Computed values

Compound  Space group  System  Functional  Remark  Result  measured
trigonal Ge2Si  P3m1, #156  -  LAK  -  computed bandgap energy 0.94 eV  -
SnSe (tin selenide)  -  nanosheet  HSE06@PBE  -  ionization potential 4.49 eV  -
tetragonal CuPt  P4/mmm, #123  at a pressure of 4.5 GPa  MEAM (force field)  -  volume 13.2 Å³ per atom  -
B2 AlNi  Pm-3m  -  optB88-vdW  -  volume 12.0 Å³ per atom  volume = 11.96 Å³/atom (diffraction)
MoO3 (molybdenum trioxide)  -  nanosheet, biaxially strained in plane by +1.5%  PBE0@PBE  -  ionization potential 10.06 eV  -
Ti2Mo2CN3  P3m1  -  PET-OMat-S (machine-learned potential)  -  C44 162.5 GPa; Poisson's ratio νH in the Hill approximation 0.250; longitudinal wave velocity of the polycrystalline aggregate 8.521 km s⁻¹; vt (polycrystal) 4.918 km s⁻¹; Debye temperature derived from elastic moduli 753.2 K  -
GaVC2  P3m1  +4.5% uniaxial strain along [0001], other dimensions held  r²SCAN  doubtful: it relaxed to a cell whose proportions differ from the given one's by over 8%  near-Fermi-level density of states (DOS, window half-width ≈ 0.2 eV) 0.194 states/eV per atom; strain-induced change in total energy 9.267 meV/atom; σ_uniaxial (tensile > 0) 3.770 GPa  -
B1 barium telluride  -  -  GGA-PBE  -  incompressibility 29 GPa  bulk modulus = 29.4 GPa (high-pressure x-ray diffraction)
tetragonal strontium hafnate  -  (001) biaxial strain, ε = -2.25%  HSEsol  -  computed bandgap energy 5.66 eV  unstrained SrHfO3 (cubic perovskite, Pm-3m): band gap = 6.1 eV
SnSi5  I-4m2  -  DFT-LDA  -  C33 142.2 GPa; C44 66.83 GPa; Poisson's ratio νH in the Hill approximation 0.230; Vickers hardness (empirical model) 8.489 GPa; longitudinal wave velocity of the polycrystalline aggregate 6.928 km s⁻¹; vt (polycrystal) 4.105 km s⁻¹  -
Cd2SSe  R-3m  -  SevenNet-0 (machine-learned potential)  -  incompressibility 66 GPa  -
trigonal Ge2Sc2Te5  P-3m1, #164  +2% axial strain in the [1-100] direction  rVV10  -  length of lattice vector a 4.294 Å; cell parameter along the c axis 17.15 Å; calculated density 5.359 g/cm³; mean nearest-neighbour distance 2.960 Å; distance from germanium to the closest atom in its first coordination shell 3.017 Å; longest Ge–neighbour distance in the first coordination sphere 3.063 Å  -
monoclinic In2Al3NP4  Cm, #8  (010) biaxial strain, ε = -2%  GGA-PBEsol  -  length of lattice vector a 12.64 Å; lattice constant b 3.844 Å; cell parameter along the c axis 9.266 Å; calculated density 3.853 g/cm³; mean nearest-neighbour distance 2.244 Å; distance from nitrogen to the closest atom in its first coordination shell 2.062 Å  -
wurtzite zinc oxide  P63mc, #186  +3% biaxial strain in (11-20), no Poisson relaxation  rigid-ion Morse (force field)  -  strain-induced change in total energy 19.29 meV/atom; mean in-plane stress σ∥ (positive = tensile) 8.278 GPa  -
monoclinic AuGaSSe  Cm, #8  -  PBE+D3(BJ)  -  average nearest-neighbor distance at the 4-coordinate Au site 2.450 Å  -
monoclinic CoPd  Pm, #6  [001]–[010] shear strain: +4.5%  MEAM (force field)  -  strain-induced change in total energy 6.344 meV/atom; tangential stress 3.460 GPa  -